GaAs (space group No. 63) by GGA-PBEsol => formation energy -0.1 eV/atom; vs measured: GaAs (F-43m): formation enthalpy -87.8 kJ/mol (at 298 K, by tin solution calorimetry)
Y2SiMoO8 (space group No. 82) by MGGAC => mean electron effective mass 2.88 m_e
Au2VNb2 (space group No. 139) by r²SCAN+SOC => formation energy -0.2 eV/atom
CuMo5 (space group No. 12) by r²SCAN => volume 15 Å³/atom
AlGa2Ni6 (space group No. 12) by r²SCAN => volume 11 Å³/atom
Mo2VReS8 (space group Imm2), -2.4% biaxial strain in the (010) plane by optB88-vdW => mean electron effective mass 0.65 m_e
Ti3Re8Al (space group P3m1), -1.5% biaxial strain in the (0001) plane by GGA-PBEsol (remark: doubtful: the average over energy may be far from the value at the Fermi level itself, and can even change the other way) => density of states within about 0.4 eV of the Fermi level 0.799 states/eV per atom
MnBi2FeO6 (space group R-3) by LDA+U => net magnetic moment 0.7 μB/atom